Computed values

| crystal | symmetry | case | functional | remark | result | observed |
|---|---|---|---|---|---|---|
| inverse spinel Fe₂NiO₄ | #74 | - | HSE12s | - | calculated widest gap near the Fermi level 3.257 eV; calculated gap between filled and empty levels 3.257 eV; largest spin moment on one atom 4.313 μB | Fe2NiO4 (Fd-3m): ordered moment 4.73 μB (for Fe, octahedral site, neutron diffraction) |
| rhombohedral BiCl₆InK₂ | #146 | - | r²SCAN | - | calculated widest gap near the Fermi level 2.723 eV; calculated gap between filled and empty levels 2.723 eV | - |
| monoclinic CN₂Zn | #5 | germanium substituting for nitrogen, on 1 of 16 sublattice sites | LDA | - | calculated widest gap near the Fermi level 1.754 eV; calculated gap between filled and empty levels 0.248 eV | undoped CN2Zn (I-42d): band gap 4.32 eV (indirect gap) |
| Y2ZnO4 | C2/m | Lu substituting for Y (site 2 of 2), 1 in 8 | RS-DDH | - | calculated widest gap near the Fermi level 5.481 eV; calculated gap between filled and empty levels 5.481 eV | - |
| triclinic Ga₅In₃S₄Se₄ | #1 | neutral oxygen interstitial defect, cell size N_atoms = 32 | HSE06+D3(BJ) | - | calculated widest gap near the Fermi level 1.840 eV; calculated gap between filled and empty levels 1.840 eV | - |
| cubic F₆GaK₂Li | #225 | silver substituting for potassium, on 1 of 6 sublattice sites | HISS | - | calculated widest gap near the Fermi level 7.082 eV; calculated gap between filled and empty levels 7.082 eV | - |
| CdZn6Te7 | R3m | Cl substituting for Te (site 6 of 7), 14.3% Cl | EV93 | - | calculated widest gap near the Fermi level 0.568 eV; calculated gap between filled and empty levels 0.000 eV | - |
| NbAsO5 | P4/n | Ge substituting for Nb, 1 in 8 | HSE06 | doubtful | calculated widest gap near the Fermi level 2.887 eV | - |
| monoclinic HgS₄Zn₃ | #6 | - | r2SCAN0 | - | calculated widest gap near the Fermi level 3.137 eV; calculated gap between filled and empty levels 3.137 eV | - |
| tetragonal At₂Hg | #137 | lithium substituting for mercury, on 1 of 8 sublattice sites | HSE06+D3(BJ) | - | calculated widest gap near the Fermi level 1.219 eV; calculated gap between filled and empty levels 0.000 eV | - |
| CaWO4 | I41/a | - | WC | - | calculated widest gap near the Fermi level 4.174 eV; calculated gap between filled and empty levels 4.174 eV | - |
| tetragonal Cd₂MgO₅Zn₂ | #119 | - | PBEsol | - | calculated widest gap near the Fermi level 0.370 eV; calculated gap between filled and empty levels 0.370 eV | - |
| orthorhombic Cu₃PSe₄ | #31 | - | TPSSh | doubtful: the result may owe much to the strain of another method's geometry | calculated widest gap near the Fermi level 0.800 eV; calculated gap between filled and empty levels 0.800 eV | band gap 1.35 eV (optical band gap) |
| orthorhombic SSe₃W₂ | #25 | phosphorus substituting for selenium (site 1 of 3), on 1 of 12 sublattice sites | HSE06+D3(BJ) | - | calculated widest gap near the Fermi level 0.702 eV; calculated gap between filled and empty levels 0.000 eV | - |
| monoclinic CdCl₆V₂ | #12 | - | DD-r2SCANH | not the ground state | calculated widest gap near the Fermi level 4.601 eV; calculated gap between filled and empty levels 4.601 eV; largest spin moment on one atom 2.695 μB | - |
| Na2In2SiS6 | Cc | B substituting for Si, 1 in 4 | HSE06 | - | calculated widest gap near the Fermi level 1.766 eV; calculated gap between filled and empty levels 1.766 eV; net spin moment of the cell 1 μB; largest spin moment on one atom 0.269 μB | undoped Na2In2SiS6 (monoclinic, Cc): band gap 3.27 eV |
| Br₂SeSr₂ | - | sulfur substituting for bromine in a sheet, on 1 of 14 sublattice sites | HSE03 | doubtful: the step to a band edge, which was taken from another method's bands, may not hold here | calculated widest gap near the Fermi level 2.697 eV | - |
| orthorhombic As₃Ga₅Se₃ | #25 | sulfur substituting for arsenic (site 1 of 2), on 1 of 12 sublattice sites | HSE06 | - | calculated widest gap near the Fermi level 1.102 eV; calculated gap between filled and empty levels 0.000 eV | undoped Ga2.5As1.5Se1.5 (alloy, sphalerite, F-43m): band gap 1.6 eV (conductivity and Hall vs temperature) |
| Ge₂InNaO₆ pyroxene | - | sulfur substituting for oxygen (2-fold site), on 1 of 24 sublattice sites | HSE06 | - | calculated widest gap near the Fermi level 3.632 eV; calculated gap between filled and empty levels 3.632 eV | - |
| TaNb3O10 | P1 | neutral Nb vacancy (site 1 of 3), 28-atom cell | r²SCAN | - | calculated widest gap near the Fermi level 1.949 eV; calculated gap between filled and empty levels 1.949 eV | - |
| tetragonal Ba₂Lu₂O₅ | #123 | - | HSE06 | - | calculated widest gap near the Fermi level 3.428 eV; calculated gap between filled and empty levels 3.428 eV | - |
| trigonal Al₃As₆GaIn₂ | #157 | neutral hydrogen interstitial defect, cell size N_atoms = 36 | HSE06 | - | calculated widest gap near the Fermi level 1.469 eV; calculated gap between filled and empty levels 0.000 eV | - |
| In2Ga2AsSb3 | Amm2 | neutral Ga vacancy (next to 2 As and 2 Sb), 32-atom cell | HSE06 | - | calculated widest gap near the Fermi level 0.422 eV; calculated gap between filled and empty levels 0.000 eV | - |
| rhombohedral HgMgO₂ | #166 | bismuth substituting for mercury, on 1 of 13 sublattice sites | r²SCAN | - | calculated widest gap near the Fermi level 1.026 eV; calculated gap between filled and empty levels 0.352 eV | - |